## HfO4Si in Cmmm, orthorhombic, biaxially strained by -1.2% in the (010) plane
DFT-PBEsol results
hole mass (harmonic mean over directions): 1.668 m_e
energy relative to the unstrained cell: 7.670 meV/atom
mean in-plane stress, positive in tension: -9.950 GPa

## Ba2Bi2O7 in C2/m, monoclinic, -3.6% (010) biaxial strain, out-of-plane dimension fixed
DFT (r2SCAN) results
mean electron effective mass: 0.63 m_e

## AsLa3S3 in P2_1/m, monoclinic, +1.6% [001] uniaxial strain, lateral dimensions fixed
TASK results
computed smallest direct gap: 1.238 eV

## NbS2 in P-6m2, hexagonal
DFT (LDA) results
remark: doubtful: it includes the strain energy of another functional's geometry
formation energy: -1.41 eV/atom
experiment: NbS2 (phase not stated): formation enthalpy = -356 kJ/mol (298.15 K)

## HgI in I4/mmm, tetragonal, under 0.5 GPa
r2SCAN+D3(BJ) results
volume: 34.8 Å³/atom
experiment: HgI (I4/mmm) at ambient pressure: volume = 34.92 Å³/atom (150 K, diffraction)

## C4H10O in P1, triclinic, under 3 GPa
HSE06+D3(BJ) results
lowest optical phonon at the zone centre (negative if imaginary): 72.00 cm⁻¹

## Ga2AlN2P in Imm2, +1% biaxial strain in the (010) plane, other dimensions held
DFT (r2SCAN) results
median energy of the optical transitions: 6.232 eV
energy relative to the unstrained cell: 2.776 meV/atom
mean in-plane stress, positive in tension: 3.272 GPa

## NiO3Sc in R3c, rhombohedral
DFT (r2SCAN) results
bulk modulus: 185 GPa